{"formula": "TiV5", "sg": "Cmmm", "xc": "PBEsol", "elastic Debye temperature [K]": 328.9}
{"formula": "K2TeI3Br", "sg": "Fmm2, no. 42", "xc": "HSE06", "computed band gap [eV]": 2.41}
{"formula": "PdPt4V5", "sg": "P4/mmm, no. 123", "xc": "HSE03", "density of states within about 0.4 eV of the Fermi level [states/eV per atom]": 0.521}
{"formula": "Cu2Ba3O5", "case": "(010) surface slab, thickness: approx. 8 Å, indexing: ordered cell, substitution: Sr for outermost Ba", "xc": "PBEsol", "ionization energy [eV]": 3.42}
{"formula": "NbTaMgBa3O9", "sg": "P3m1, no. 156", "case": "neutral niobium self-interstitial, 30 atoms per supercell", "xc": "r2SCAN", "net spin moment of the cell [μB]": 3}
{"formula": "Nb8FeCo7Si8", "sg": "P-4m2", "case": "far pair", "xc": "CHGNet 0.3.0 (machine-learned potential)", "interaction energy of the pair (negative for attraction) [eV]": -0.005}
{"formula": "rock salt hafnium nitride", "case": "manganese at the hafnium position, 6.25% Mn doping", "xc": "AM05", "remark": "doubtful: the run may have ended in a false, metastable or unconverged electronic or spin state", "density of states within about 0.4 eV of the Fermi level [states/eV per atom]": 0.424, "net spin moment of the cell [μB]": 0.001, "largest spin moment on one atom [μB]": 0.000}
{"formula": "IrCo3Ti2", "sg": "R-3m, no. 166", "xc": "r2SCAN", "remark": "doubtful: the cell and its end members may not have kept one structure", "energy of mixing from TiCo2 and TiIr2 in the Fd-3m structure [meV/atom]": -2.434}
{"formula": "MoWCo4Ni2", "sg": "Cmmm", "xc": "RPA@r²SCAN", "energy of mixing from WCo2Ni and MoCo2Ni in the I4/mmm structure [meV/atom]": -4.170}
{"formula": "Mo3Cu4Al4", "sg": "Cm", "xc": "HSE06", "density of states within about 0.4 eV of the Fermi level [states/eV per atom]": 0.304}
{"formula": "TaIrZn2", "sg": "I-4m2", "xc": "HSE06", "remark": "doubtful: it includes the strain energy of another functional's geometry", "formation energy [eV per atom]": -0.37}
{"formula": "Ti2CAs", "sg": "R-3m", "case": "(11-20) surface, 4.8 Å film", "xc": "r2SCAN", "mean distance to the nearest neighbour [Å]": 2.240, "distance between the film's outermost nuclei [Å]": 4.117, "shortest distance between two atoms [Å]": 2.085}
{"formula": "GaZnNO", "sg": "Pca2_1, no. 29", "case": "arsenic at the nitrogen position, 1 in every 8 substituted", "xc": "r2SCAN", "lattice constant a [Å]": 5.643, "lattice constant b [Å]": 6.479, "lattice constant c [Å]": 5.311, "mean distance from the doped site to its 4 nearest neighbours [Å]": 2.295, "change in volume per atom [%]": 4.652}
{"formula": "Ta3Sc2C4", "sg": "C2/m, no. 12", "xc": "PBEsol", "bulk modulus [GPa]": 217}
{"formula": "Ca6Ag16N", "sg": "Im-3m", "case": "Hf substituting for Ca, 1 in 12", "xc": "MS0", "density of states within about 0.4 eV of the Fermi level [states/eV per atom]": 0.382}
{"formula": "Ag3RuSc4", "sg": "P4/mmm, no. 123", "xc": "MGGAC", "density of states within about 0.4 eV of the Fermi level [states/eV per atom]": 0.728}
{"formula": "NpAsTe (100) surface", "sg": "P4/nmm, no. 129", "case": "film thickness 8.1 Å", "xc": "optB86b-vdW+SOC", "remark": "doubtful: it includes the strain energy of another functional's geometry", "surface energy [J/m²]": 1.16}
{"formula": "Sr2OTe (110) surface", "sg": "Cmcm, no. 63", "case": "film thickness 16.2 Å", "xc": "vdW-DF-cx", "computed band gap [eV]": 1.60}
{"formula": "L12 CrPt3", "sg": "Pm-3m", "case": "Sb substituting for Cr, 1 in 8", "xc": "optB86b-vdW", "density of states within about 0.4 eV of the Fermi level [states/eV per atom]": 1.104, "spin polarisation near the Fermi level [%]": 56.58, "largest spin moment on one atom [μB]": 2.880}
{"formula": "Ni5PdPtFe", "sg": "P4/mmm, no. 123", "xc": "r2SCAN", "lattice constant a [Å]": 3.700, "lattice constant c [Å]": 6.989}
{"formula": "ordered W0.5Mo0.5Ge", "case": "(11-20) surface slab, slab thickness of about 10 Å", "xc": "GAM", "work function [eV]": 4.19}
{"formula": "SrB2PtO6", "sg": "R-3, no. 148", "xc": "HISS", "computed widest gap near the Fermi level [eV]": 5.172, "computed gap between filled and empty levels [eV]": 5.172}
{"formula": "Cd2ZnBeSeTe3", "sg": "Cm, no. 8", "xc": "HSE06", "shear modulus (Hill average) [GPa]": 20.67, "Young's modulus (Hill average) [GPa]": 54.15, "energy of mixing from BeZn3SeTe3 and BeCd3SeTe3 in the Cm structure [meV/atom]": 6.542, "Poisson's ratio (Hill average)": 0.310, "longitudinal speed of sound in a polycrystal [km/s]": 3.690, "transverse speed of sound in a polycrystal [km/s]": 1.937}
{"formula": "SnSrBa2O", "sg": "P4/mmm, no. 123", "xc": "MACE-MPA-0 (machine-learned potential)", "volume [Å³ per atom]": 31.6}
{"formula": "Al6Cu2AgNi", "sg": "P3m1, no. 156", "case": "manganese at the nickel position, 1 in every 4 substituted", "xc": "BEEF-vdW", "density of states within about 0.4 eV of the Fermi level [states/eV per atom]": 0.249}
{"formula": "Sn2Se3Te", "sg": "Pm", "case": "Al substituting for Sn (next to 5 Se and 1 Te), 1 in 8", "xc": "optB86b-vdW", "remark": "doubtful: it includes the strain energy of another functional's geometry", "substitution energy [eV]": -0.67}
{"formula": "ZnHf2C (001) surface", "sg": "Cmcm, no. 63", "case": "film thickness 6.7 Å", "xc": "HSE06", "computed band gap [eV]": 0.00}
{"formula": "ordered Hf0.8Zr0.2C", "sg": "I4/m, no. 87", "xc": "MACE-MPA-0 (machine-learned potential)", "bulk modulus [GPa]": 284}
{"formula": "AgMnTiS4", "sg": "Imma", "case": "Cu substituting for Ag, 1 in 4", "xc": "PBEsol", "lattice constant a [Å]": 6.994, "lattice constant b [Å]": 7.142, "lattice constant c [Å]": 9.982, "mean distance from the doped site to its 4 nearest neighbours [Å]": 2.245, "change in volume per atom [%]": -2.461}
{"formula": "Pt3NbTi2", "sg": "Imma, no. 74", "xc": "PET-OMat-S (machine-learned potential)", "formation energy [eV per atom]": -0.82}
{"formula": "zinc blende boron phosphide", "sg": "F-43m, no. 216", "xc": "HISS", "computed widest gap near the Fermi level [eV]": 2.330, "computed gap between filled and empty levels [eV]": 2.330, "measured": "band gap 2.0 eV (300 K)"}
{"formula": "AuAgRbCsSSe", "sg": "P1, no. 1", "xc": "PET-MAD-S 1.6 (machine-learned potential)", "volume [Å³ per atom]": 37.1}